DFT results

According to rev-vdW-DF2, CrS2 (space group P-3m1) (-0.8% biaxial strain in the (0001) plane) has a density of states N(E) averaged over approximately E_F ± 0.2 eV of 0.669 states/eV per atom, a mean magnitude of the group velocity on the Fermi surface of 2.648 10⁵ m/s, a spin polarization ratio near the Fermi energy of 85.56 %, a maximum site-projected spin moment of 2.277 μB, a strain energy of 1.102 meV/atom and a direction-averaged in-plane stress σ_ip (positive for tension) of -1.221 GPa.

According to DFT-PBEsol, trigonal Ca2SrF6 (space group P-3m1) (-3.6% (0001) biaxial strain, out-of-plane dimension fixed) has a strain energy of 23.09 meV/atom and a direction-averaged in-plane stress σ_ip (positive for tension) of -7.933 GPa.

At the DFT-PBE level, trigonal SnZnAs2 (space group P3m1) shows an enthalpy of formation of -0.14 eV/atom. Experimentally, SnZnAs2 (I-42d) has a formation enthalpy of -58.6 kJ/mol.

At the PET-OMAD-S (machine-learned potential) level, orthorhombic Ru7Nb5AlTi (space group Amm2) (under uniaxial strain of +2% in the [010] direction) shows a strain energy of 3.881 meV/atom and a longitudinal stress in uniaxial tension (+) or compression (−) of 4.064 GPa.

According to MACE-MPA-0 (machine-learned potential), orthorhombic PbHfSr2O6 (space group Pmm2) (remark: without LO-TO splitting) has a highest optical phonon frequency at Γ of 695 cm-1.

According to PET-OMAD-S (machine-learned potential), rhombohedral PbGeSSe (space group R3m) has a lowest Γ-point phonon frequency excluding acoustic modes (imaginary reported as negative) of 26.71 cm-1.

According to DFT-PBEsol, orthorhombic BiFeBr (space group Pmn21) (lattice fixed to that of FeBiI) has a net magnetization of 0.68 μ_B/atom.

At the DFT-PBE level, monoclinic Ti5HfC3N3 (space group Pm) shows a min. N–1NN distance of 2.121 Å and a largest N–ligand distance in the first coordination shell of 2.233 Å.

According to optB88-vdW, CuAu-I ordered InGaAs2 (space group P-4m2) has a mean atomic volume of 26.9 A^3/atom.

According to PW91, HgO (space group P63mc) has a mean atomic volume of 18.5 A^3/atom. When HgO (Imm2) is measured, the volume is 16.13 Å³/atom (diffraction).

At the DFT-r2SCAN level, monoclinic PtCoSi2 (space group P21) (remark: doubtful: it includes the strain energy of another functional's geometry) shows an enthalpy of formation of -0.35 eV/atom.

At the DFT-PBE level, Fe4CoNi2 (space group R-3m) shows a net magnetization of 1.98 μ_B/atom.

At the HSE06@PBE level, a two-dimensional crystal of MoS2 (in-plane ε_xx = ε_yy = +1.6%) shows an electron affinity χ of 4.00 eV.

According to DFT-PBE, tetragonal FeNd10MgSb4 (space group I422) has a cell length a of 12.39 Å and a cell parameter along the c axis of 6.226 Å.

According to PET-OMat-S (machine-learned potential), monoclinic GaIn5Sb6 (space group C2/m) has an enthalpy of formation of 0.05 eV/atom.

According to PET-OMat-S (machine-learned potential), monoclinic PdNi2PtGe2Si2 (space group Pm) has an enthalpy of formation of -0.42 eV/atom.

At the HSE06@PBE level, trigonal GeSiO4 (space group P321) (biaxially strained by +2% in the (0001) plane) shows a calculated electronic band gap of 5.77 eV.

At the DFT-PBEsol level, monoclinic MoW3O12 (space group Cm) (under an applied pressure of 5 GPa) shows a calculated electronic band gap of 1.03 eV.

According to DFT-PBEsol, monoclinic W3ZrHf4C8 (space group Cm) (biaxially strained by +1.2% in the (001) plane) has a mean atomic volume of 11.6 A^3/atom.

At the HSE06@PBE level, monoclinic Li2AgNaH8N4 (space group C2) (under uniaxial strain of +3.6% in the [001] direction) shows a calculated electronic band gap of 3.51 eV.

According to GW (G₀W₀@PBEsol), K2TaNbO6 (space group Fm-3m) has a calculated smallest valence-to-conduction band gap at the same k-point of 3.015 eV.

According to PET-OMat-S (machine-learned potential), PtCo3SnS2 (space group R-3m) (-0.8% uniaxial strain along [0001]) has a mean atomic volume of 15.0 A^3/atom.

According to PBE+D3(BJ), SnSiO4 (space group F222) (-3% biaxial strain in the (001) plane, other dimensions held) has an average electron effective mass of 0.59 m₀.

At the DFT-PBEsol level, tetragonal Al2AgCo (space group P4/mmm) (lattice fixed to that of CoCuAl2) shows a density of states N(E) averaged over approximately E_F ± 0.2 eV of 0.402 states/eV per atom, a mean magnitude of the group velocity on the Fermi surface of 5.633 10⁵ m/s, a spin polarization ratio near the Fermi energy of -13.04 % and a maximum site-projected spin moment of 0.453 μB.